Crystal & Space group & Case & measured & Method & Volume [Å³ per atom] \\
\hline
PbHg3Te4 & P-43m, no. 215 & - & - & DFT-LDA & 36.4 \\
SrCaIrGaO6 & Cm, no. 8 & - & - & r²SCAN & 11.7 \\
MoAgCl6 & R-3, no. 148 & - & - & GGA-PBEsol & 22.6 \\
Mg3Pd4Ga2 & P-3m1, no. 164 & ε_biax = +2.4% in the (0001) plane & - & MACE-MPA-0 (machine-learned potential) & 16.4 \\
Sr2PtAg & R3m & - & - & r²SCAN & 35.2 \\
Sc4PSeS2 & P2/m, no. 10 & - & - & GGA-PBEsol & 18.0 \\
Ga3BPAs2Sb & P1, no. 1 & - & - & PET-OMAD-S (machine-learned potential) & 20.6 \\
Li2UO4 & I4/mmm, no. 139 & - & Li2UO4 (Pnma): volume 11.73 Å³/atom (diffraction) & SevenNet-0 (machine-learned potential) & 14.2 \\
ordered In0.625Ga0.375Te0.5Se0.5 & P3m1, no. 156 & external pressure of 2 GPa & - & HSE06+D3 & 28.8 \\
ordered Ge0.5Sn0.5HfC & I-4m2, no. 119 & - & - & GGA-PBEsol & 18.6 \\
Zr6CoSe2 & P-62m & - & - & SevenNet-l3i5 (machine-learned potential) & 19.6 \\
SO2 & Aea2, no. 41 & - & volume 18.45 Å³/atom (143 K, diffraction) & r2SCAN+D3(BJ) & 16.9 \\
Os2BC3 & Fmm2, no. 42 & - & - & HSE12s & 9.6 \\
Al2SSe2 & Immm, no. 71 & - & - & WC & 19.8 \\
Rh2CoPtAl4 & R-3m, no. 166 & - & - & PET-OMat-S (machine-learned potential) & 13.4 \\
Ba4SiCl4 & C2/m, no. 12 & - & - & GGA-PBEsol & 38.5 \\
WRu2Pt & Amm2 & - & - & PET-OMat-S (machine-learned potential) & 14.8 \\
BaPdBi2 & Cmcm, no. 63 & - & - & HSE & 30.8 \\
V6AlSn & R-3, no. 148 & - & - & r2SCAN+D3(BJ)-ATM & 14.2 \\
Ti3TaCo4Al4 & Pmm2, no. 25 & ε_biax = +0.5% in the (001) plane & - & r²SCAN & 13.7 \\
TaMoSi2C4 & P3m1, no. 156 & external pressure of 6 GPa & - & vdW-DF3-opt1 & 11.5 \\
Ca4ZnSn2 & R-3m & - & - & DFT-LDA & 28.1 \\
Ca2PtO4 & Cmmm, no. 65 & external pressure of 12 GPa & - & HSE & 13.2 \\
V2Pd3 & I4/mmm, no. 139 & - & - & GGA-PBEsol & 13.8 \\